Simulation summary

Calculations on Au4ZnCdO8 [F-43m, No. 216] with LDA yield an energy of formation of -0.29 eV per atom. With PBE0, we obtain for Ag2InGaS4 [I-42m, No. 121] a theoretical band gap of 2.20 eV. With r²SCAN, we obtain for TiCuB [P-3m1] a density of states within about 0.2 eV of the Fermi level of 0.434 states/eV per atom. With HSE, we obtain for Hg2Mg5S4Se3 [R3m, No. 160] (+4.5% biaxial strain in the (11-20) plane, other dimensions held) a theoretical band gap of 0.98 eV. Calculations on θ-Al2Cu with r2SCAN+D3(BJ) yield a volume of 14.1 Å³ per atom. When it is measured, the volume is 14.96 Å³/atom (diffraction). Calculations on ordered Sb2Se0.5S0.5 [P-3m1, No. 164] with HSE yield a theoretical band gap of 0.00 eV. Calculations on Ta2Nb2AsP7 [P1, No. 1] with r²SCAN yield an energy of formation of -0.73 eV per atom. Calculations on KBaMo6Se6 [P-6, No. 174] with LDA (remark: doubtful: it includes the strain energy of another functional's geometry) yield an energy of formation of -0.79 eV per atom.